Simulation summary

Crystal & Symmetry & System & Theory & Result & lab value \\
\hline
AsB$_{2}$N & P$\bar{4}$m2, #115 & under uniaxial strain of -1.6% in the [001] direction & r²SCAN & frequency of the lowest Γ-point optical mode (negative values denote imaginary frequencies) 320.2 1/cm & - \\
F$_{6}$HPbTl & P1, #1 & - & SevenNet-0 (machine-learned potential) & frequency of the lowest Γ-point optical mode (negative values denote imaginary frequencies) 36.21 1/cm & - \\
BiS$_{2}$Ti & P$\bar{6}$m2, #187 & +1.8% shear, axes [11$\bar{2}$0] and [0001] & r²SCAN & frequency of the lowest Γ-point optical mode (negative values denote imaginary frequencies) 45.81 1/cm & - \\
Ag$_{2}$Cl$_{3}$Na & Immm, #71 & - & PBEsol & frequency of the lowest Γ-point optical mode (negative values denote imaginary frequencies) -80.33 1/cm; mean electronic dielectric constant ε$_{∞}$ 4.043; polarization-averaged long-wavelength refractive index 2.011 & - \\
Cd$_{4}$MgS$_{2}$Se$_{3}$ & R3m, #160 & - & PBEsol & frequency of the lowest Γ-point optical mode (negative values denote imaginary frequencies) 24.69 1/cm & - \\
AuCu$_{3}$Pt$_{2}$ & P4/mmm, #123 & - & r²SCAN & frequency of the lowest Γ-point optical mode (negative values denote imaginary frequencies) 82.08 1/cm & - \\
CdCs$_{2}$K$_{2}$P$_{2}$ & R$\bar{3}$m, #166 & - & PET-MAD-S 1.6 (machine-learned potential) & frequency of the lowest Γ-point optical mode (negative values denote imaginary frequencies) 39.65 1/cm; orientation-averaged phonon thermal conductivity at 300 K 0.712 W m⁻¹ K⁻¹; κ$_{L}$ perpendicular to c at 300 K 0.777 W m⁻¹ K⁻¹; lattice thermal conductivity parallel to c (300 K) 0.581 W m⁻¹ K⁻¹; lattice thermal conductivity (κ$_{xx}$ + κ$_{yy}$ + κ$_{zz}$)/3 at 300 K with one isotope per element 0.713 W m⁻¹ K⁻¹ & - \\
Ge2TeSe6 & C2/m & on the lattice of Sn2TeSe6 & rVV10 & frequency of the lowest Γ-point optical mode (negative values denote imaginary frequencies) 40.28 1/cm & - \\
ZrMo2O8 & C2/m & +3.38% shear strain between [100] and [010] & HSE06+D3(BJ) & frequency of the lowest Γ-point optical mode (negative values denote imaginary frequencies) 55.93 1/cm & - \\
Al$_{3}$CoGe$_{2}$Sc$_{3}$ & P$\bar{6}$2m, #189 & (10$\bar{1}$0)-plane biaxial strain: +1.5%, cell clamped out of plane & PBEsol & frequency of the lowest Γ-point optical mode (negative values denote imaginary frequencies) 162.7 1/cm & - \\
Ge$_{3}$Ni$_{4}$Sn$_{5}$ & P$\bar{4}$3m, #215 & under uniaxial strain of +0.8% in the [001] direction & r²SCAN & frequency of the lowest Γ-point optical mode (negative values denote imaginary frequencies) 58.18 1/cm & - \\
B$_{6}$PSb$_{5}$ & P31m, #157 & - & r²SCAN+D3(BJ)-ATM & frequency of the lowest Γ-point optical mode (negative values denote imaginary frequencies) 103.3 1/cm & - \\
Ca$_{2}$MgS$_{3}$ & Cc, #9 & fixed Ca$_{2}$MgSe$_{3}$ cell & PBEsol & frequency of the lowest Γ-point optical mode (negative values denote imaginary frequencies) 68.08 1/cm; mean electronic dielectric constant ε$_{∞}$ 3.790; polarization-averaged long-wavelength refractive index 1.947 & - \\
PSc$_{4}$Se$_{3}$ & Pm$\bar{3}$m, #221 & - & PET-OMAD-S (machine-learned potential) & frequency of the lowest Γ-point optical mode (negative values denote imaginary frequencies) 77.11 1/cm & - \\
GaS & R-3m & - & rev-vdW-DF2 & frequency of the lowest Γ-point optical mode (negative values denote imaginary frequencies) 73.40 1/cm; orientation-averaged phonon thermal conductivity at 300 K 19.09 W m⁻¹ K⁻¹; κ$_{L}$ perpendicular to c at 300 K 27.33 W m⁻¹ K⁻¹; lattice thermal conductivity (κ$_{xx}$ + κ$_{yy}$ + κ$_{zz}$)/3 at 300 K with one isotope per element 20.02 W m⁻¹ K⁻¹ & GaS (P63/mmc): thermal conductivity = 10 W/(m K) (single crystal, in the basal plane, 295 K, steady-state heat flow) \\
Al$_{3}$CoTi$_{2}$ & P4/mmm, #123 & - & PBEsol & frequency of the lowest Γ-point optical mode (negative values denote imaginary frequencies) 146.1 1/cm & - \\
CaHfLa$_{2}$O$_{6}$ & R3, #146 & - & r²SCAN & frequency of the lowest Γ-point optical mode (negative values denote imaginary frequencies) 106.1 1/cm; mean electronic dielectric constant ε$_{∞}$ 4.157; polarization-averaged long-wavelength refractive index 2.039; Δn (n$_{e}$ − n$_{o}$) -0.064 & - \\
CoMoNb$_{2}$ & P4/mmm, #123 & under uniaxial strain of +3.6% in the [001] direction & PBEsol & frequency of the lowest Γ-point optical mode (negative values denote imaginary frequencies) 109.4 1/cm & - \\
AlHPRb & P6$_{3}$mc, #186 & (0001)-plane biaxial strain: +3%, cell clamped out of plane & PBEsol & frequency of the lowest Γ-point optical mode (negative values denote imaginary frequencies) 58.46 1/cm & - \\
Y2IrSi2 & P4/mbm & - & PBEsol & frequency of the lowest Γ-point optical mode (negative values denote imaginary frequencies) 27.84 1/cm & - \\
Au$_{2}$KNaTe$_{2}$ & P$\bar{3}$m1, #164 & - & MACE-MPA-0 (machine-learned potential) & frequency of the lowest Γ-point optical mode (negative values denote imaginary frequencies) 19.30 1/cm & - \\
S$_{3}$SnTeZr & P3m1, #156 & - & rVV10 & frequency of the lowest Γ-point optical mode (negative values denote imaginary frequencies) 17.84 1/cm & - \\
Zr2SSeTe2 & P3m1 & +1.6% uniaxial strain along [11-20] & r²SCAN+D3(BJ) & frequency of the lowest Γ-point optical mode (negative values denote imaginary frequencies) 20.07 1/cm & - \\
Cd2SeTe & I-42d & at 0.5 GPa & SevenNet-0+D3(BJ) (machine-learned potential) & frequency of the lowest Γ-point optical mode (negative values denote imaginary frequencies) 28.23 1/cm & - \\